{"compound": "Cd2ZnS3", "space_group": "P63mc", "method": "LAK", "theoretical width of the largest electronic gap close to EF [eV]": 2.129, "theoretical energy gap between occupied and unoccupied states [eV]": 2.129}
{"compound": "Nb5Si3 (pentaniobium trisilicide)", "space_group": "P6_3/mcm", "system": "platinum at the silicon position, 1 in every 12 substituted", "method": "OFR2", "average DOS within approximately ±0.4 eV of the Fermi level [states/eV per atom]": 0.689}
{"compound": "Cd5S5SeZn", "space_group": "Cm", "method": "HSE06 hybrid DFT", "theoretical width of the largest electronic gap close to EF [eV]": 2.089, "theoretical energy gap between occupied and unoccupied states [eV]": 2.089}
{"compound": "AlB2-type yttrium diboride", "method": "optB88-vdW", "average DOS within approximately ±0.4 eV of the Fermi level [states/eV per atom]": 0.338}
{"compound": "BaCaO4Sr2", "space_group": "P4/mmm", "method": "DFT-LDA", "θD from elastic constants [K]": 434.9}
{"compound": "Ni4Pd(110) surface", "space_group": "I4/mmm", "system": "slab thickness = 9.0 Å", "method": "GGA-PBEsol", "average nearest-neighbor distance ⟨dNN⟩ [Å]": 2.408, "extent of the slab's atomic coordinates along the surface normal [Å]": 7.647, "shortest interatomic distance [Å]": 2.342}
{"compound": "Cr4Ga(100) surface", "space_group": "I4/m", "system": "slab thickness = 9.5 Å", "method": "GGA-PBEsol", "remark": "doubtful", "work function φ [eV]": 4.09}
{"compound": "Pd2Te3", "space_group": "P-3m1", "system": "neutral Pd vacancy (7-fold site), 30-atom cell", "method": "GGA-PBEsol", "average DOS within approximately ±0.4 eV of the Fermi level [states/eV per atom]": 0.512}
{"compound": "TeO3 (tellurium trioxide)", "space_group": "P6_322", "system": "neutral hydrogen at an interstitial site, 48 atoms per supercell", "method": "GGA-PBEsol", "theoretical width of the largest electronic gap close to EF [eV]": 0.213, "theoretical energy gap between occupied and unoccupied states [eV]": 0.000, "experiment": "undoped TeO3 (R-3c): optical gap = 3.1 eV (at an unstated temperature, by diffuse reflectance)"}
{"compound": "Co3V", "space_group": "Pm-3m", "system": "arsenic at the cobalt position, 1 in every 24 substituted", "method": "r2SCAN meta-GGA", "cell parameter a [Å]": 3.490, "avg. dopant–NN distance (12 neighbors) [Å]": 2.513, "ΔV/V (per-atom volumes) [%]": 1.164}
{"compound": "Ag4Ca3Mg7", "space_group": "C2/m", "system": "lead at the magnesium position (site 4 of 4), 1 in every 21 substituted", "method": "r²SCAN+rVV10", "average DOS within approximately ±0.4 eV of the Fermi level [states/eV per atom]": 0.481}
{"compound": "PPtS(110) surface", "space_group": "P2_13", "system": "slab thickness = 8.2 Å", "method": "MS-B86bl", "average DOS within approximately ±0.2 eV of the Fermi level [states/eV per atom]": 0.299}